DFT results

GGA-PBEsol run on dimagnesium silicate (Mg2SiO4) (space group I-42d, #122) (remark: without LO-TO splitting) finished: ω_max(Γ) = 930 1/cm; vs measured: Mg2SiO4 (Fd-3m): highest zone-centre phonon 834 cm⁻¹ (Raman)
r²SCAN+rVV10 run on Co4Ti3Fe (space group Im-3m) finished: near-Fermi-level density of states (DOS, window half-width ≈ 0.2 eV) = 0.569 states/eV per atom, spin polarization ratio near the Fermi energy = 62.24 %, largest local spin magnetic moment μ_spin = 3.221 μB
OFR2 run on Ti2Hg (space group I4/mmm, #139) finished: near-Fermi-level density of states (DOS, window half-width ≈ 0.2 eV) = 0.844 states/eV per atom, mean carrier speed at the Fermi energy = 2.577 10⁵ m/s
r²SCAN run on AgSnGaF6 (space group P312, #149) finished: a = 5.696 angstrom, lattice parameter c = 4.836 angstrom, mass density = 5.015 g/cm^3, average nearest-neighbor distance = 2.019 angstrom, shortest bond length from Sn to its first coordination sphere = 2.421 angstrom, distance from Sn to its farthest first-shell neighbor = 2.421 angstrom